{"compound": "(110) tetragonal Cu₅La₄Y surface", "space_group": "P4/mmm", "system": "film 5.0 angstroms in thickness", "method": "HSEsol", "theoretical band gap [eV]": 0.00}
{"compound": "tetragonal HfPdTaTi", "space_group": "P4mm", "method": "HSE", "theoretical band gap [eV]": 0.00}
{"compound": "orthorhombic Ag₇AuSn", "space_group": "Imm2", "method": "HSE", "theoretical band gap [eV]": 0.00}
{"compound": "monoclinic Pt₂S₆Sn", "space_group": "C2/m", "method": "MGGAC", "theoretical band gap [eV]": 1.64}
{"compound": "Ni₃Ta", "system": "thin film exposing the (0001) face, ca. 13 Å thick", "method": "LDA", "theoretical band gap [eV]": 0.00}
{"compound": "monoclinic Sn₂SrZn", "space_group": "P2₁/m", "method": "HSE", "theoretical band gap [eV]": 0.00}
{"compound": "(101̄0) hexagonal HfN surface", "space_group": "P6₃/mmc", "system": "film 13.5 angstroms in thickness", "method": "HISS", "theoretical band gap [eV]": 0.00, "measured": "bulk HfN (Fm-3m): band gap = 0 eV (a metal, no gap)"}
{"compound": "(100) tetragonal SScZr surface", "space_group": "P4/nmm", "system": "film 7.2 angstroms in thickness", "method": "r²SCAN", "theoretical band gap [eV]": 0.00}
{"compound": "cubic CsI₆MnRb", "space_group": "F4̄3m", "method": "WC", "theoretical band gap [eV]": 0.00}
{"compound": "InB2P2As", "space_group": "P3m1", "system": "(11-20) surface, 5.2 Å film", "method": "HISS", "theoretical band gap [eV]": 0.72}
{"compound": "(100) tetragonal CaPZr surface", "space_group": "P4/nmm", "system": "film 14.4 angstroms in thickness", "method": "HSE", "theoretical band gap [eV]": 0.00}
{"compound": "(001) monoclinic Mo₈Nb₂W surface", "space_group": "C2/m", "system": "film 20.4 angstroms in thickness", "method": "HSE", "theoretical band gap [eV]": 0.00}